Simulation summary

Task: estimate the r2SCAN+rVV10 result for BeHg2Te3 (space group #9).
Answer: D_calc 7.33 g cm⁻³, energy relative to the most stable decomposition products 17 meV/atom and energy of cohesion 2.37 eV per atom

Q: What does a thermal average over PBEsol's bands (fitted to HSE06's) give for SSeW (space group #186) (carriers: holes)?
A: The HSE06 hole conductivity mass m*_cond is 0.606 mₑ.

Experimentally, LiVO3 (C2/c) has a band gap of 3.1 eV (powder, 295 K, diffuse reflectance).
Q: What does PBEsol give for LiVO3 (space group R3c)?
A: The calculated energy gap is 2.37 eV.

Task: estimate the Meep, on r2SCAN+U with the gap of HSE06 result for ilmenite-type CuO3V (space group #148) (gap: HSE06, wavelength: 240, period: 100, width: 30, height: 150).
Answer: wire-grid polarizer extinction ratio at 240 nm 39.4 dB and optical transmission through the wire-grid polarizer (WGP) at 240 nm 41 %